First-principles data

Within PBEsol, ScBiF₆ (space group R3̄) is found to have a frequency of the lowest Γ-point optical mode (negative values denote imaginary frequencies) of 38.91 cm^-1, an orientationally averaged electronic relative permittivity εr,∞ of 2.455, a long-wavelength refractive index n∞ averaged over polarisation directions of 1.567 and an optical anisotropy Δn (ne − no) of 0.004.

As measured, Co3YB2 (P6/mmm) at ambient pressure has a = 5.033, c = 3.037 Å (polycrystal, powder XRD). Co₃YB₂ (space group P6/mmm) (at 10 GPa) was studied in r²SCAN, where its a-axis length equals 4.935 angstrom, its c-axis lattice parameter equals 2.910 angstrom, its theoretical density equals 7.772 g/cm3, its nearest-neighbor distance averaged over all atoms equals 2.172 angstrom, its shortest Co–neighbor distance in the first coordination shell equals 2.036 angstrom and its first-shell Co bond distance (max.) equals 2.036 angstrom.

Within PET-OMAD-S (machine-learned potential), TaTi2Mo5 (space group I4/mmm) is found to have a frequency of the lowest Γ-point optical mode (negative values denote imaginary frequencies) of 123.4 cm^-1.

Within HSE06, GaAlRu₃W (space group I4/mmm) is found to have a DOS within ~0.4 eV of EF of 0.342 states/eV per atom and a max. Γ phonon freq. (computed cell) of 335.2 cm^-1.

NbPt4 (space group I4/m) was studied in PBEsol, where its bulk modulus B equals 280 GPa.

Within SevenNet-0 (machine-learned potential), SnNaKF₆ (space group P312) is found to have a shear modulus (VRH average) of 10.22 GPa, a Young's modulus (Voigt–Reuss–Hill average) of 26.51 GPa, a C11 of 43.18 GPa, a C12 of 21.80 GPa, a C13 of 13.51 GPa and a C33 of 23.98 GPa.

Within MACE-MPA-0 (machine-learned potential), LiMn2GaO4 (space group I-42m) (remark: not the ground state) is found to have a frequency of the lowest Γ-point optical mode (negative values denote imaginary frequencies) of 156.9 cm^-1.

Within r²SCAN+SOC, ordered Cd₀.₅Zn₀.₅SiSbP (space group C2) is found to have an atomic volume of 24.2 A^3/atom.